DFT results

We ran PBE+rVV10L on Pt2MgCoO4 (P2/m) (remark: doubtful: the average over energy may be far from the value at the Fermi level itself, and can even change the other way) and found that its density of states within about 0.2 eV of the Fermi level is 0.595 states/eV per atom.

When Rb3V3O8 (P-3m1) is calculated with PBE+U, the largest spin moment on one atom is 1.840 μB.

We ran DFT (LDA) on an ultrathin sheet of Bi3InTe6 (remark: doubtful) and found that its ionization potential is 5.61 eV.

Measurements on unstrained GaPO4 (P3121) find a volume of 12.60 Å³/atom (173 K, diffraction). When α-GaPO4 ((0001) plane strained biaxially by +2.4%) is calculated with SevenNet-0 (machine-learned potential), the volume is 14.1 Å³ per atom.

When CuGaSe2 (P4/mmm) (+3% uniaxial deformation along [001]) is calculated with DFT-PBEsol (remark: doubtful), the mean transverse strain is -0.536 %.

We ran DFT-PBEsol on Y2CoAg (P4/mmm) and found that its formation energy is -0.24 eV per atom.

When BaSnZrTiO6 (F-43m) is calculated with DFT-HSE06, the computed band gap is 3.43 eV.

When Ni9Pt2Co (P4/mmm) is calculated with EAM (force field), the shear modulus (Hill average) is 73.06 GPa, the Young's modulus (Hill average) is 195.3 GPa, the elastic constant C11 is 256.0 GPa, the elastic constant C12 is 173.4 GPa, the elastic constant C13 is 172.6 GPa and the elastic constant C33 is 248.1 GPa.

We ran optB88-vdW on ZrPtS4 (C2/m) (-1.6% uniaxial strain along [001]) and found that its mean electron effective mass is 0.40 electron masses.

We ran PET-OMat-S (machine-learned potential) on RbAgCuBr4 (I-4m2) and found that its elastic constant C44 is 3.89 GPa, its Poisson's ratio (Hill average) is 0.280, its longitudinal speed of sound in a polycrystal is 2.685 km/s, its transverse speed of sound in a polycrystal is 1.484 km/s and its elastic Debye temperature is 147.8 K.

We ran DFT (LDA) on a sheet of Bi3SbTe6 (+1.6% biaxial strain in its plane) and found that its ionization potential is 5.59 eV.

When antiperovskite Sc3AlN is calculated with DFT-PBEsol, the volume is 16.8 Å³ per atom.